Simulation summary

Task: estimate the DFT-HSE06 result for Al5Ga2P7 (#160).
Answer: unit-cell parameter a 3.865 Å, cell length c 66.27 Å, density 2.854 g cm⁻³, mean nearest-neighbour distance 2.366 Å, shortest bond length from P to its first coordination sphere 2.365 Å and longest P–X distance (X = first-shell neighbor) 2.370 Å

Task: estimate the DFT-r2SCAN result for C4H4As8 (#14) (P = 8 GPa).
Answer: unit-cell parameter a 9.771 Å, b-axis lattice constant 5.723 Å, cell length c 11.38 Å, density 4.756 g cm⁻³, mean nearest-neighbour distance 1.616 Å and shortest bond length from H to its first coordination sphere 1.084 Å

Q: What does DFT-r2SCAN give for Nb3SnC (Cmcm) (+2% biaxial strain in the (100) plane)?
A: The unit-cell parameter a is 3.223 Å, the b-axis lattice constant is 11.67 Å, the cell length c is 8.795 Å, the density is 8.223 g cm⁻³, the mean nearest-neighbour distance is 2.333 Å and the shortest bond length from Nb to its first coordination sphere is 2.177 Å.

Q: What does DFT-PBEsol give for Al8Cr (#139)?
A: The unit-cell parameter a is 8.440 Å, the cell length c is 3.904 Å, the density is 3.199 g cm⁻³ and the mean nearest-neighbour distance is 2.721 Å.

Q: What does DFT-r2SCAN give for MnSiSn5V2 (#5) ((001) in-plane biaxial strain of +3.6%)?
A: The unit-cell parameter a is 5.577 Å, the b-axis lattice constant is 9.443 Å, the cell length c is 6.982 Å, the density is 7.031 g cm⁻³, the mean nearest-neighbour distance is 2.666 Å and the shortest bond length from Mn to its first coordination sphere is 2.473 Å.

Q: What does HSE06+D3 give for S8Ti3Zr (#166)?
A: The unit-cell parameter a is 6.926 Å, the cell length c is 18.15 Å, the density is 3.245 g cm⁻³ and the mean nearest-neighbour distance is 2.428 Å.

Q: What does DFT-PBEsol give for Fe14MnSi (#65) (ε_[100] = +0.75%, uniaxial)?
A: The unit-cell parameter a is 5.602 Å, the b-axis lattice constant is 7.839 Å, the cell length c is 7.857 Å, the density is 8.324 g cm⁻³, the mean nearest-neighbour distance is 2.404 Å and the shortest bond length from Si to its first coordination sphere is 2.409 Å.

Task: estimate the DFT-r2SCAN result for Al2Co3Ni (#8) ((100) in-plane biaxial strain of -0.8%).
Answer: unit-cell parameter a 10.68 Å, b-axis lattice constant 2.647 Å, cell length c 5.083 Å, density 6.840 g cm⁻³, mean nearest-neighbour distance 2.475 Å and shortest bond length from Ni to its first coordination sphere 2.463 Å

Task: estimate the DFT-r2SCAN result for Bi8O8Te3S (P4/mmm).
Answer: unit-cell parameter a 5.598 Å, cell length c 12.62 Å, density 9.296 g cm⁻³, mean nearest-neighbour distance 2.545 Å, shortest bond length from O to its first coordination sphere 2.332 Å and longest O–X distance (X = first-shell neighbor) 2.341 Å

Q: What does DFT-r2SCAN give for Ge7Si3Sn6 (#6)?
A: The unit-cell parameter a is 7.312 Å, the b-axis lattice constant is 4.209 Å, the cell length c is 13.86 Å, the density is 5.081 g cm⁻³, the mean nearest-neighbour distance is 2.526 Å and the cell angle beta (conventional cell) is 90.09 °.

Q: What does DFT-PBEsol give for PuRu3C (Pm-3m)?
A: The unit-cell parameter a is 4.107 Å, the density is 13.41 g cm⁻³ and the mean nearest-neighbour distance is 2.224 Å.
As measured, PuRu3C (Pm-3m) has a = 4.136 Å (polycrystal, X-ray diffraction).

Q: What does r2SCAN+D3(BJ) give for Mo3ReS6Te2 (#44) ((010) in-plane biaxial strain of +0.75%)?
A: The unit-cell parameter a is 3.252 Å, the b-axis lattice constant is 25.78 Å, the cell length c is 5.661 Å, the density is 6.448 g cm⁻³, the mean nearest-neighbour distance is 2.457 Å and the shortest bond length from Re to its first coordination sphere is 2.409 Å.

Q: What does DFT-r2SCAN give for Co6Nb4Ta3 (#166) ((0001) in-plane biaxial strain of -0.75%)?
A: The unit-cell parameter a is 4.918 Å, the cell length c is 25.96 Å, the density is 11.61 g cm⁻³, the mean nearest-neighbour distance is 2.524 Å, the shortest bond length from Co to its first coordination sphere is 2.400 Å and the longest Co–X distance (X = first-shell neighbor) is 2.987 Å.

Task: estimate the r2SCAN+D3(BJ) result for Sn3Pt2Se10 (P-3m1) (+2% biaxial strain in the (0001) plane).
Answer: unit-cell parameter a 3.861 Å, cell length c 28.26 Å, density 6.993 g cm⁻³, mean nearest-neighbour distance 2.651 Å, shortest bond length from Sn to its first coordination sphere 2.720 Å and longest Sn–X distance (X = first-shell neighbor) 2.728 Å

Task: estimate the HSE06+D3 result for C2H5N11O2 (#2).
Answer: unit-cell parameter a 7.215 Å, b-axis lattice constant 7.227 Å, cell length c 8.787 Å, density 1.705 g cm⁻³, mean nearest-neighbour distance 1.190 Å and shortest bond length from N to its first coordination sphere 1.030 Å
Measurements on it find a = 7.108, b = 7.304, c = 8.78 Å (single crystal, 153 K, single-crystal X-ray diffraction, on the paper's own axes).

Q: What does DFT-HSE06 give for FrCsAu6Se4 (C2/m) (+2.4% biaxial strain in the (010) plane)?
A: The unit-cell parameter a is 16.55 Å, the b-axis lattice constant is 6.293 Å, the cell length c is 11.82 Å, the density is 7.178 g cm⁻³, the mean nearest-neighbour distance is 2.688 Å and the shortest bond length from Se to its first coordination sphere is 2.439 Å.